* FrK2NbO4 (space group #121): vdW-DF-cx volume 21.9 Å³ per atom
* MnFe (space group #164): DFT-HSE06 volume 10.0 Å³ per atom
* SrPd2As4 (space group #139): DFT-r2SCAN volume 23.1 Å³ per atom
* NiTe (space group #160): rVV10 volume 21.9 Å³ per atom; vs measured: NiTe (P63/mmc): volume 18.15 Å³/atom (diffraction)
* PdNi2B (space group Cmcm): DFT-r2SCAN volume 10.3 Å³ per atom
* BaScAgS2Se (space group Cmcm): MACE-MPA-0 (machine-learned potential) volume 24.4 Å³ per atom
* ScBiO3 (space group Pnma): DFT-HSE06 volume 13.0 Å³ per atom; vs measured: ScBiO3 (C2): volume 13.73 Å³/atom (diffraction)
* Hf2Ti4In3 (space group #12): r2SCAN+D3(BJ) volume 19.3 Å³ per atom
* Sr2NiH5 (space group #107): r2SCAN+rVV10 volume 12.7 Å³ per atom
* Ni3Fe2Cu3 (space group #65): DFT-r2SCAN volume 11.3 Å³ per atom
* PbFI (space group P4/nmm): r2SCAN+rVV10 volume 26.3 Å³ per atom; vs measured: volume 26.33 Å³/atom (293 K, diffraction)
* V4CrIr5 (space group #123): DFT-r2SCAN volume 13.5 Å³ per atom